{"formula": "CsNaMg2P2", "sg": "P4mm", "xc": "DFT (PBEsol)", "incompressibility [GPa]": 24}
{"formula": "MgHgO2", "sg": "R-3m", "case": "at 16 GPa", "xc": "GW (G0W0 from PBE)", "calculated band gap [eV]": 2.44}
{"formula": "Ga2Al3P3As2", "sg": "Imm2", "case": "at 3 GPa", "xc": "r2SCAN meta-GGA", "static εr": 10.4}
{"formula": "Na2MgCl4", "sg": "Cmmm", "xc": "r2SCAN+D4", "static εr": 4.8}
{"formula": "MgCdSe2", "sg": "P-4m2", "case": "+1.5% biaxial strain in the (100) plane", "xc": "HSE06 hybrid DFT", "calculated smallest direct gap [eV]": 2.214}
{"formula": "Al2CTe", "sg": "I-42d", "xc": "WC", "volume [Å³ per atom]": 18.5}
{"formula": "SrCaSi", "sg": "P42/mmc", "xc": "vdW-DF3-opt1", "volume [Å³ per atom]": 32.7, "observed": "SrCaSi (Pnma): volume 30.63 Å³/atom (diffraction)"}
{"formula": "GeSiO4", "sg": "Cc", "xc": "DFT (PBEsol)", "enthalpy of formation [eV per atom]": -2.23}
{"formula": "Sr2Pd3O5", "sg": "Cmmm", "xc": "PBEsol+DMFT", "calculated band gap [eV]": 0.00}
{"formula": "NaVOBr3Cl", "sg": "P1", "xc": "r2SCAN+rVV10", "remark": "without LO-TO splitting", "maximum zone-center phonon frequency (no LO-TO splitting) [cm⁻¹]": 904}
{"formula": "cadmium carbodiimide", "sg": "R-3m", "case": "+3% shear strain between [0001] and [11-20]", "xc": "HSE06 hybrid DFT", "calculated smallest direct gap [eV]": 3.673, "E(ε) − E(0) [meV/atom]": 0.529, "σ_shear [GPa]": 0.420}
{"formula": "fluorite-type barium dibromide", "xc": "DFT (PBEsol)", "ν (Hill average)": 0.337, "longitudinal wave velocity of the polycrystalline aggregate [km/s]": 3.064, "polycrystalline transverse sound velocity [km/s]": 1.519, "Debye temperature from elastic wave velocities [K]": 152.7}
{"formula": "NiFeSe2", "sg": "P-4m2", "xc": "rVV10", "remark": "not the ground state", "C12 [GPa]": 17.55, "C13 [GPa]": 20.24, "C33 [GPa]": 47.64, "C44 [GPa]": 12.21, "maximum local spin moment [μ_B]": 1.627, "ν (Hill average)": 0.270}
{"formula": "MoIr2Al", "sg": "P4/mmm", "case": "on the lattice of MoNi2Al", "xc": "PBEsol+DMFT", "maximum long-time d-shell magnetic moment in the paramagnetic phase [μ_B]": 0.085, "largest instantaneous d-electron local moment [μ_B]": 1.728, "quasiparticle mass enhancement factor m*/mb": 1.061}
{"formula": "GaAlAsSb", "sg": "P3m1", "case": "at 2 GPa", "xc": "r2SCAN meta-GGA", "remark": "without LO-TO splitting", "maximum zone-center phonon frequency (no LO-TO splitting) [cm⁻¹]": 339}
{"formula": "Hf4ZnP", "sg": "I422", "xc": "SevenNet-0 (machine-learned potential)", "frequency of the lowest Γ-point optical mode (negative values denote imaginary frequencies) [cm⁻¹]": 67.83}
{"formula": "Sc2GaAlN4", "sg": "C2/m", "case": "at 8 GPa", "xc": "DFT (PBEsol)", "volume [Å³ per atom]": 9.7}
{"formula": "magnesium germanium nitride", "sg": "I-42d", "xc": "WC", "mh* (harmonic average over directions) [m_e]": 0.544}
{"formula": "Heusler MnFe2Si", "xc": "r2SCAN+SOC", "magnetic moment [μB per atom]": 0.75, "observed": "saturation moment per atom 0.44 μB (L2_1)"}
{"formula": "Sn3Ge3S2Se2Te2", "sg": "Cm", "xc": "DFT (PBEsol)", "remark": "doubtful: differences from other cells or methods may come from unequal k-meshes, smearings or other settings", "maximum zone-centre phonon frequency ω_max of the modelled cell [cm⁻¹]": 214.5}
{"formula": "Ga3B2P3Sb2", "sg": "R3m", "case": "-0.5% biaxial strain in the (0001) plane", "xc": "r2SCAN meta-GGA", "density of electronic states g(E) within roughly 0.2 eV on either side of the Fermi level [states/eV per atom]": 0.108, "E(ε) − E(0) [meV/atom]": 0.577, "half-trace of the in-plane stress tensor (compression negative) [GPa]": -0.904}
{"formula": "Ba3MgO", "sg": "Pm-3m", "xc": "PET-OMAD-S (machine-learned potential)", "frequency of the lowest Γ-point optical mode (negative values denote imaginary frequencies) [cm⁻¹]": 39.18}
{"formula": "RbNaAg4Au2S4", "sg": "C2/m", "xc": "HSE12", "calculated band gap [eV]": 2.77}
{"formula": "SrCaPt2Cd", "sg": "Imm2", "xc": "PET-MAD-S 1.6 (machine-learned potential)", "enthalpy of formation [eV per atom]": -0.85}